Calculated properties

Crystal	Space group	Case	Functional	Remark	Result	experimental value
KMgSb	P4/nmm, No. 129	-	DFT-PBEsol	-	cell parameter a 4.781 Å; cell length c 8.218 Å; density 3.274 g cm⁻³; average nearest-neighbour interatomic distance 3.141 Å; mean interatomic distance between antimony and its 4 nearest neighbouring atoms 2.915 Å	a = 4.812, c = 8.202 Å
aluminum nitride (AlN)	F-43m, No. 216	(110) facet, slab thickness = 7.8 Å	HSE03	-	calculated direct gap E$_g$,dir 3.636 eV	AlN (F-43m): smallest direct gap = 5.93 eV (film, spectroscopic ellipsometry)
TiSn3S7Se	Cm	neutral S interstitial, 24-atom cell, from the pure elements	LAK	doubtful: it includes the strain energy of another functional's geometry	formation enthalpy 1.09 eV	-
RuCoNiGe$_6$	Imm2, No. 44	-	DFT-PBEsol	-	DOS within ~0.2 eV of E$_F$ 0.437 states/eV per atom	-
Sn$_9$Si$_3$O$_{16}$	C222, No. 21	neutral O vacancy (site 5 of 6), 28-atom simulation cell, with respect to the elemental phases	DFT-PBEsol	-	formation enthalpy 3.61 eV	-
α-Zr	P63/mmc	neutral H interstitial, 36-atom cell, from the pure elements	PET-MAD-S 1.6 (machine-learned potential)	-	formation enthalpy -0.69 eV	-
(11-20)-oriented Sn$_2$SeTe surface	R-3m, No. 166	slab thickness = 8.7 Å	revPBE	-	ionisation energy 4.54 eV	-
lanthanum lutetium oxide (LaLuO$_3$)	Pnma, No. 62	-	DFT-PBE	-	cell parameter a 6.008 Å; b-axis length 8.399 Å; cell length c 5.824 Å; density 8.179 g cm⁻³; average nearest-neighbour interatomic distance 2.240 Å; shortest interatomic distance 2.198 Å	-
Al2SeS	Pmn21	(100) surface, 9.4 Å film	PBE0@PBE	-	CBM depth below vacuum 3.55 eV	-
titanium diantimonide (TiSb$_2$)	-	(101)-oriented slab, ca. 11 Å thick, outermost antimony exchanged for lead	DFT (LDA)	-	calculated band gap 0.00 eV	-
NiIBr	R3m, No. 160	2D sheet, 4-layer	DFT (LDA)	doubtful	work function φ 5.13 eV	-
strontium digallide (SrGa$_2$)	P6/mmm, No. 191	neutral Sr vacancy, Ga-rich case, periodic cell with 24 atoms	BLYP	doubtful: it includes the strain energy of another functional's geometry	formation enthalpy 0.86 eV	-
wurtzite AlP	P63mc	-	GW (G0W0 from PBE)	-	calculated band gap 2.75 eV	AlP (F-43m): band gap = 2.5 eV
(110)-oriented B2 MgAg surface	Pm-3m, No. 221	slab thickness = 13.9 Å	EAM (force field)	-	E$_{surf}$ 0.53 J/m^2	-
monoclinic ordered InTe0.25Se0.25S0.5	Cm, #8	2D sheet, 2-layer-thick film	PBE+D3(BJ)	doubtful	ionisation energy 5.83 eV	-
GaInO3	R-3	(0001) surface, 14.1 Å film	DFT-r2SCAN	-	E$_{surf}$ 1.34 J/m^2	-
(0001)-oriented β-silicon nitride surface	-	slab thickness = 4.4 Å	DFT (LDA)	doubtful: it includes the strain energy of another functional's geometry	E$_{surf}$ 3.24 J/m^2	Si3N4 (phase not stated): mean surface energy = 1.8 J/m² (clean powder)
TaMoS4	C2/m	sheet, 1 layer	rev-vdW-DF2	-	cleavage energy E$_{cl}$ 0.41 J/m^2	-
Cs$_2$PdC$_2$	P-3m1, No. 164	-	HSE06@PBE	-	calculated band gap 2.74 eV	-
iron (Fe)	Im-3m, No. 229	(111) facet, slab thickness = 12.7 Å	DFT (LDA)	-	spin polarization near E$_F$ 26.67 %; max. atomic spin moment m$_s$ 2.371 Bohr magnetons	-
Hf4AuCu	C2/m	-	PET-OMAD-S (machine-learned potential)	without LO-TO splitting	highest-frequency Γ mode without LO–TO splitting 166 cm^-1	-
ZnCd$_3$S$_4$	P-43m, No. 215	-	HSE06@PBE	-	calculated band gap 2.28 eV	-
(10-10)-oriented L11 NiCu surface	R-3m, No. 166	slab thickness = 4.3 Å	DFT-PBEsol	-	work function φ 4.87 eV	-
(11-20)-oriented HfNbC$_2$ surface	P-6m2, No. 187	slab thickness = 8.0 Å	DFT-r2SCAN	-	average nearest-neighbour interatomic distance 2.168 Å; height difference between the highest and lowest nuclei in the film 6.402 Å; shortest interatomic distance 2.071 Å	-
(100)-oriented In$_3$P$_2$As surface	Imm2, No. 44	slab thickness = 6.3 Å	DFT (LDA)	-	CBM depth below vacuum 4.89 eV	-
BN	Fmm2	sheet, 4 layers	DFT-r2SCAN	-	hole effective mass m$_h$* harmonically averaged over directions 0.736 m0	-
BiMn$_2$SbO$_6$	R3, No. 146	Cd-on-Mn substitution (site 1 of 2), substitution level 1/6	DFT-PBE	-	cell parameter a 5.654 Å; cell length c 14.25 Å; mean distance between the dopant and its 6 nearest neighbours 2.293 Å; relative change in volume per atom 3.101 %	-
Al$_4$HfZrC$_5$	Cm, No. 8	N-on-C substitution (site 5 of 5), substitution level 1/15	rev-vdW-DF2	-	DOS within ~0.4 eV of E$_F$ 0.127 states/eV per atom	-
Zn4CdSSe2Te2	Cm	-	PET-OMat-S (machine-learned potential)	-	formation energy -0.60 eV per atom	-
(11-20)-oriented A-lanthanum oxide surface	-	slab thickness = 3.9 Å	HSE06@PBE	-	CBM depth below vacuum 1.06 eV	La2O3 (P-3m1): electron affinity = 1.9 eV
(11-20)-oriented In$_2$PSb surface	P3m1, No. 156	slab thickness = 6.7 Å	WC	-	CBM depth below vacuum 4.21 eV	-
Ga$_2$TeSe	P6$_3$mc, No. 186	2D sheet, 3-layer	revTPSS	-	hole effective mass m$_h$* harmonically averaged over directions 1.742 m0	-